formula; space group; case; method; result; observed
WMoS2Te2; P-6m2; +0.5% uniaxial strain along [0001]; PET-OMAD-S+D3(BJ) (machine-learned potential); minimum optical phonon frequency ω_min at the Γ point (imaginary modes negative) 35.37 cm^-1; -
lead dihydride; Fm-3m; -; DFT (r2SCAN); "crystallographic density Dx 7.867 g/cm^3; mean nearest-neighbour distance 2.430 Å; a 5.611 Å; ⟨d⟩ from the Pb site to its 8 NNs 2.430 Å"; -
Ge11Si3; Cm; -; PET-OMAD-S (machine-learned potential); "isotropic shear modulus μ (Hill approximation) 42.17 GPa; E_VRH 105.2 GPa; VRH Poisson's ratio 0.247; Vickers hardness predicted by an empirical model 6.367 GPa; isotropic aggregate VP 5.144 km s⁻¹; S-wave velocity of the polycrystalline material 2.981 km s⁻¹"; -
CdI2-type rhodium ditelluride; -; +2.4% (0001) biaxial strain; DFT-PBE; V/N 27 Å³/atom; unstrained RhTe2 (Pa-3): volume = 22.27 Å³/atom (diffraction)
Nb4RbO5F; P4/mmm; -; SevenNet-l3i5 (machine-learned potential); V/N 14 Å³/atom; -
ordered Sn0.5Ge0.5O2; Pmn2_1; -1% (010) biaxial strain; DFT-PBE; V/N 11 Å³/atom; -
HgCd2MgSe4; Pmm2; -3% strain applied along the [010] axis; MACE-MPA-0 (machine-learned potential); "E_strain 3.465 meV per atom; axial stress under uniaxial loading (tensile positive) -1.256 GPa"; -
NiZr2; I4/mcm; under 6 GPa pressure; EAM (force field); minimum optical phonon frequency ω_min at the Γ point (imaginary modes negative) 104.2 cm^-1; -